First-principles data

Al2GaInN4 (space group P-42m), Sn_In, 1 out of 4
functional: DFT-PBE
unit cell dimension a: 4.613 Å
lattice constant c: 4.606 Å
mean dopant–neighbour distance over the 4 closest atoms: 2.094 Å
change in cell volume per atom: 0.927 %

indium(II) telluride (InTe) (space group P6_3/mmc), As_Te, dopant: As, 25%
functional: PBE+D3(BJ)
unit cell dimension a: 4.287 Å
lattice constant c: 16.84 Å
mean dopant–neighbour distance over the 3 closest atoms: 2.639 Å
change in cell volume per atom: -5.441 %

molybdenum sulfoselenide (MoSeS) (space group P-3m1), Bi_Mo (next to 6 Se), dopant: Bi, 25%
functional: PBE+D3(BJ)
unit cell dimension a: 3.218 Å
lattice constant c: 26.31 Å
mean dopant–neighbour distance over the 6 closest atoms: 3.056 Å
change in cell volume per atom: 6.747 %

PdScSb (space group Imm2), at a (110) biaxial strain of +0.75%, indices referred to the ordered structure's axes
functional: DFT-PBEsol
unit cell dimension a: 4.422 Å
b lattice parameter: 4.482 Å
lattice constant c: 6.339 Å

lanthanum copper oxide (La2CuO4) (space group Fmmm)
functional: DFT-PBEsol
unit cell dimension a: 5.600 Å
b lattice parameter: 5.605 Å
lattice constant c: 12.49 Å
ρ: 6.868 g/cm^3
average nearest-neighbor distance: 2.194 Å
average distance between Cu and its 4 nearest neighbours: 1.981 Å
experiment: a = 5.365, b = 5.409, c = 13.17 Å (diffraction, on the paper's own axes); La2CuO4 (Cmce): density = 7.03 g/cm³ (single crystal, annealed in N2)

Al2GaP2As (space group Imm2)
functional: DFT-PBE
unit cell dimension a: 3.950 Å
b lattice parameter: 11.84 Å
lattice constant c: 5.576 Å
ρ: 3.318 g/cm^3
average nearest-neighbor distance: 2.399 Å
shortest interatomic distance: 2.385 Å

Sc3In2N5 (space group Immm), Al substituting for Sc (site 1 of 2), 1 in 9
functional: DFT (LDA)
unit cell dimension a: 3.176 Å
b lattice parameter: 4.506 Å
lattice constant c: 15.82 Å
mean dopant–neighbour distance over the 6 closest atoms: 2.141 Å
change in cell volume per atom: -1.439 %

Rh3Pb2Se2 (space group R-3m)
functional: DFT-PBEsol
unit cell dimension a: 5.718 Å
lattice constant c: 14.38 Å
experiment: a = 5.724 Å (X-ray diffraction)

C15 Pt2Na
functional: DFT-PBE
unit cell dimension a: 7.576 Å
experiment: a = 7.482 Å (diffraction)

MgCd2Zn3O6 (space group C2), Sb substituting for Cd, 12.5% Sb
functional: DFT-PBE
unit cell dimension a: 10.68 Å
b lattice parameter: 4.801 Å
lattice constant c: 6.806 Å
mean dopant–neighbour distance over the 4 closest atoms: 2.142 Å
change in cell volume per atom: 0.956 %

PtZrSi (space group Pnma), Cu_Pt, 1 out of 8
functional: DFT-PBE
unit cell dimension a: 6.631 Å
b lattice parameter: 3.925 Å
lattice constant c: 7.589 Å
mean dopant–neighbour distance over the 4 closest atoms: 2.491 Å
change in cell volume per atom: -0.533 %

ZnMgCl4 (space group C2/m), Bi_Mg, biaxially strained by +1.6% in (100) (hexagonal {0001}), doped at 1 in 6
functional: PBE+D3(BJ)
unit cell dimension a: 11.93 Å
b lattice parameter: 3.647 Å
lattice constant c: 6.310 Å
mean dopant–neighbour distance over the 6 closest atoms: 2.845 Å
change in cell volume per atom: 1.310 %

spinel magnesium scandium selenide (space group Fd-3m)
functional: DFT-PBEsol
unit cell dimension a: 11.10 Å
ρ: 4.182 g/cm^3
average nearest-neighbor distance: 2.593 Å
average distance between Mg and its 4 nearest neighbours: 2.555 Å
experiment: a = 11.128 Å (powder X-ray diffraction)

AlIn2Sb3 (space group P3m1), Ge_In (site 2 of 2), dopant: Ge, 25%
functional: DFT (r2SCAN)
unit cell dimension a: 4.568 Å
lattice constant c: 10.85 Å
mean dopant–neighbour distance over the 4 closest atoms: 2.704 Å
change in cell volume per atom: -1.705 %

NaH2N (space group Fddd), C substituting for N, 1 in 8
functional: DFT-PBE
unit cell dimension a: 8.526 Å
b lattice parameter: 8.773 Å
lattice constant c: 11.03 Å
mean dopant–neighbour distance over the 2 closest atoms: 1.120 Å
change in cell volume per atom: 1.870 %

AgLiK2S2 (space group P-4m2), Na_K, 1 out of 8
functional: DFT-PBE
unit cell dimension a: 4.322 Å
lattice constant c: 7.387 Å
mean dopant–neighbour distance over the 9 closest atoms: 3.129 Å
change in cell volume per atom: -1.486 %